{"formula": "Si2GeO6", "sg": "C222", "case": "-1.6% biaxial strain in the (001) plane", "xc": "PW91", "calculated smallest direct gap [eV]": 4.730}
{"formula": "YGaAlN3", "sg": "P3m1", "xc": "PBEsol", "calculated smallest direct gap [eV]": 1.795}
{"formula": "wurtzite ZnTe", "sg": "P63mc", "case": "started as wurtzite", "xc": "AM05", "calculated smallest direct gap [eV]": 1.564, "experimental value": "ZnTe (P63mc): band gap 2.3 eV (nanostructure, micro-photoluminescence of single nanowires at room temperature)"}
{"formula": "BiRbSe2", "sg": "R-3m", "xc": "optB88-vdW", "calculated smallest direct gap [eV]": 1.410}
{"formula": "GaSc2YN4", "sg": "R-3m", "case": "lattice parameters set to YSc2InN4 values", "xc": "LDA", "calculated smallest direct gap [eV]": 1.388}
{"formula": "InS", "case": "sheet", "xc": "HSE06@PBE", "calculated smallest direct gap [eV]": 2.495}
{"formula": "K3Cl2Br", "sg": "P-3m1", "case": "-1% (0001) biaxial strain", "xc": "SCAN", "calculated smallest direct gap [eV]": 5.369}
{"formula": "CdMg5O6", "sg": "C2/m", "case": "-0.75% (001) biaxial strain", "xc": "HSE06@PBE", "calculated smallest direct gap [eV]": 4.627}
{"formula": "HgPb2I6", "sg": "P3m1", "xc": "HSE06@PBE", "calculated smallest direct gap [eV]": 2.210}
{"formula": "LiHF2", "sg": "R-3m", "xc": "GW (G₀W₀@PBE)", "calculated smallest direct gap [eV]": 12.72}
{"formula": "NbTaO5", "sg": "P21/m", "case": "under an applied pressure of 8 GPa", "xc": "HSE06@PBE", "calculated smallest direct gap [eV]": 4.623}
{"formula": "CaAg2GeO4", "sg": "I-42m", "xc": "PBE0@PBE", "calculated smallest direct gap [eV]": 2.708}
{"formula": "SnSb2Te4", "case": "sheet, both in-plane lattice constants changed by +3%", "xc": "LDA", "calculated smallest direct gap [eV]": 0.809}
{"formula": "SnZn2SiO6", "sg": "R3", "case": "-1.2% (0001) biaxial strain", "xc": "HSE06@PBE", "calculated smallest direct gap [eV]": 4.502}
{"formula": "SnZnO2", "sg": "P4mm", "xc": "PBEsol+D3(BJ)", "calculated smallest direct gap [eV]": 1.746}
{"formula": "TiSrO3", "sg": "Amm2", "xc": "GW (G₀W₀@PBE)", "calculated smallest direct gap [eV]": 3.775, "experimental value": "TiSrO3 (Pm-3m): smallest direct gap 3.74 eV (photoelectrolysis quantum efficiency)"}
{"formula": "Pb4ZnS4Se", "sg": "Cm", "xc": "PBEsol", "calculated smallest direct gap [eV]": 1.090}
{"formula": "Nb2LiKO6", "sg": "R32", "case": "under an applied pressure of 8 GPa", "xc": "PBEsol", "calculated smallest direct gap [eV]": 2.103}
{"formula": "SnTiS4", "sg": "P3m1", "xc": "PBE+D3(BJ)", "calculated smallest direct gap [eV]": 0.575}
{"formula": "AlNa3CSe", "sg": "Ima2", "case": "+2% (001) biaxial strain", "xc": "HSE06@PBE", "calculated smallest direct gap [eV]": 1.607}
{"formula": "InAlO3", "sg": "R3c", "case": "+2% uniaxial strain along [1-100], other dimensions held", "xc": "PBEsol", "calculated smallest direct gap [eV]": 2.320}
{"formula": "carobbiite (KF)", "case": "under an applied pressure of 10 GPa", "xc": "HSE06@PBE", "calculated smallest direct gap [eV]": 9.447, "experimental value": "KF (rocksalt, Fm-3m) at ambient pressure: band gap 10.7 eV"}
{"formula": "BaAl2HfO6", "sg": "P4/mmm", "xc": "LDA (VWN)", "calculated smallest direct gap [eV]": 2.482}
{"formula": "Pb4SSe2Te", "sg": "Pm", "xc": "r2SCAN", "calculated smallest direct gap [eV]": 0.613}